DFT results

## AgCu4Hg8Ga3S16 (space group No. 82)
DFT (r2SCAN) results
magnetic moment: 0.00 μB/atom

## Pa15WN16 (space group No. 229)
DFT (r2SCAN) results
magnetic moment: 0.00 μB/atom

## K2Ti4O9 (space group No. 12)
DFT (r2SCAN) results
magnetic moment: 0.00 μB/atom

## BaErAgS3 (space group No. 12)
DFT (r2SCAN) results
remark: 4f moments left out
magnetic moment: 0.00 μB/atom

## AgScP2Se6 (space group P-31c)
r²SCAN+D4 results
magnetic moment: 0.00 μB/atom

## alpha-NaVO3
r²SCAN+U results
magnetic moment: 0.00 μB/atom

## V2As4O15 (space group No. 4)
DFT (r2SCAN) results
magnetic moment: 0.00 μB/atom

## Ga2AlAsSe3 (space group No. 8)
r²SCAN+rVV10 results
magnetic moment: 0.00 μB/atom

## Ta2Ga (space group No. 136)
DFT (r2SCAN) results
magnetic moment: 0.00 μB/atom

## FeHf7Zr8O32 (space group No. 121)
DFT (r2SCAN) results
remark: the magnetic order is undecided
magnetic moment: 0.08 μB/atom

## Ta3TeI7 (space group P63mc)
HSE06+D3 results
magnetic moment: 0.00 μB/atom

## MnNi6Al (space group Fm-3m)
DFT (r2SCAN) results
magnetic moment: 0.78 μB/atom
lab value: MnNi6Al (alloy, Pm-3m): saturation moment per atom = 0.4662 μB (vibrating sample magnetometer down to 4.2 K)

## Li2ThN2 (space group No. 164)
DFT (r2SCAN) results
magnetic moment: 0.00 μB/atom

## Cd2GaBi5 (space group No. 8)
r²SCAN+rVV10 results
magnetic moment: 0.00 μB/atom

## Ti3SnO8 (space group P2)
r²SCANh results
magnetic moment: 0.00 μB/atom

## GdThTe6 (space group No. 38)
r²SCAN+rVV10 results
magnetic moment: 0.00 μB/atom

## orthorhombic SmTiO3
hybrid DFT (HSE06) results
remark: 4f moments left out
magnetic moment: 0.20 μB/atom

## columbite-type NiV2O6 (space group Pbcn)
r²SCAN+U results
remark: the magnetic order is undecided
magnetic moment: 0.22 μB/atom

## SrPdIn (space group No. 62)
DFT (r2SCAN) results
magnetic moment: 0.00 μB/atom

## InClF2 (space group Imma)
r²SCAN+rVV10 results
magnetic moment: 0.00 μB/atom

## Cs12Ir3VF28 (space group No. 71)
DFT (r2SCAN) results
remark: the magnetic order is undecided
magnetic moment: 0.09 μB/atom

## YInSe3 (space group No. 160)
DFT (r2SCAN) results
magnetic moment: 0.00 μB/atom

## Ag8Cd3Ge4TaTe12Se4 (space group No. 8)
r²SCAN+rVV10 results
magnetic moment: 0.00 μB/atom

## K3PdHg2 (space group Immm)
DFT (r2SCAN) results
magnetic moment: 0.00 μB/atom